Compound	Space group	System	experiment	Theory	Remark	Result
TaFePt2	I4/mmm, no. 139	spins up-up-down	-	GGA-PBEsol	-	mean NN distance 2.706 Å
YAg2In2	I4/mmm, no. 139	-	-	HSE	-	formation energy from the elements -0.27 eV/atom
FeRhNi4	Amm2, no. 38	+2% biaxial strain in the (001) plane	-	GGA-PBEsol	-	magnetization M 1.04 Bohr magnetons per atom
Au2Pt7	P-31m, no. 162	-	-	LDA	-	min. optical phonon freq. at Γ (imag. as negative) 66.24 1/cm
Lu4CGa2	I4/mmm, no. 139	-	-	r²SCAN	-	elastic stiffness constant C33 116.4 GPa; elastic stiffness constant C44 8.91 GPa; VRH Poisson's ratio 0.341
Ba3NiO4	R-3c, no. 167	+0.5% biaxial strain in the (0001) plane	-	vdW-DF	-	magnetization M 0.25 Bohr magnetons per atom
AuCl3	P21/c	at 4 GPa	AuCl3 (P21/c) at ambient pressure: volume = 26.81 Å³/atom (diffraction)	PET-OMAD-S+D3(BJ) (machine-learned potential)	-	atomic volume 20.3 A^3/atom
Sc2Co9Ga	P4/mmm, no. 123	-	-	HSE	-	atomic volume 13.5 A^3/atom
P4SiSe8	F-43m, no. 216	-	-	MS-B86bl	-	atomic volume 24.4 A^3/atom
MgCu2SiS4	Pmn21, no. 31	+0.5% biaxial strain in the (001) plane	unstrained MgCu2SiS4 (orthorhombic, Pmn21): band gap = 3.2 eV	mBJ	-	theoretical direct band gap 2.429 eV
Hf4Pt3Au	Pm, no. 6	-	-	LDA	-	theoretical electronic band gap 0.00 eV
C2H8CdI2N4Se2	P21/c, no. 14	-	-	rVV10	without LO-TO splitting	maximum zone-center phonon frequency (no LO-TO splitting) 3461 1/cm
Cs2PbTe2	Ibam	+1.2% biaxial strain in the (001) plane	-	r²SCAN	-	strain energy 1.092 meV per atom; average of the two in-plane principal stresses (tension taken as positive) 0.301 GPa
FeRh2Ga3	P4/mmm, no. 123	-	-	optB86b-vdW	-	DOS within ~0.2 eV of E_F 0.434 states/eV per atom
Ac2SeTeF2	P-3m1, no. 164	-	-	r²SCAN	-	atomic volume 24.9 A^3/atom
Mg5BeNiSe8	Immm, no. 71	-	-	PET-MAD-S 1.6 (machine-learned potential)	-	bulk modulus 57 GPa
TbPtC2	Amm2, no. 38	+1% uniaxial strain along [100]	-	PET-OMat-S (machine-learned potential)	-	strain energy 0.681 meV per atom; σ_uniaxial (tensile > 0) 1.535 GPa
Ni4AgPdSn8	C2/m, no. 12	-1% biaxial strain in the (001) plane	-	MACE-MPA-0 (machine-learned potential)	-	strain energy 1.499 meV per atom; average of the two in-plane principal stresses (tension taken as positive) -1.193 GPa
Zn2SiO4	I4/mmm, no. 139	-	-	MACE-MPA-0 (machine-learned potential)	without LO-TO splitting	maximum zone-center phonon frequency (no LO-TO splitting) 819 1/cm
Hf3Cr2In3	Immm, no. 71	spins ferromagnetic	-	GGA-PBEsol	-	atomic volume 18.7 A^3/atom
Ba2HfSe4	P21/m, no. 11	+2.25% shear strain between [100] and [010]	-	r²SCAN	-	theoretical electronic band gap 2.54 eV
antiperovskite Ca3SnO	Pm-3m	-	volume = 22.59 Å³/atom (diffraction)	SevenNet-l3i5 (machine-learned potential)	-	atomic volume 22.8 A^3/atom
RaAg2SiS4	I222	+2.4% shear strain between [010] and [001]	-	GGA-PBEsol	-	m_e* 0.25 m₀
BeSc2SiN4	I-42m	-	-	HSE	-	atomic volume 11.3 A^3/atom